DFT results

HSE06 predicts that famatinite-type Cu$_3$AsSe$_4$ has a volume per atom of 21.6 Å³ per atom.

PET-OMAD-S (machine-learned potential) predicts that Sc2S2Te (Immm) (+1.5% biaxial strain in the (100) plane) has a volume per atom of 24.7 Å³ per atom.

r2SCAN predicts that FeCo$_2$In$_4$ (I4/mmm, #139) (remark: doubtful) has a volume per atom of 17.6 Å³ per atom.

r2SCAN predicts that SrMgSi (Pnma) has a volume per atom of 25.4 Å³ per atom.

PBEsol predicts that InGa$_5$As$_6$ (R3, #146) has a volume per atom of 23.5 Å³ per atom.

PBEsol predicts that Be2CdZn2S5 (R3m) (at 16 GPa) has a volume per atom of 15.6 Å³ per atom.

r2SCAN predicts that In$_3$AsO$_4$ (P6$_3$, #173) has a volume per atom of 19.8 Å³ per atom.

In experiments on unstrained ZnTe (F-43m), the volume is 28.22 Å³/atom (diffraction). PET-MAD-S 1.6 (machine-learned potential) gives ZnTe (P6422) (-1.6% uniaxial strain along [1-100]) a volume per atom of 25.7 Å³ per atom.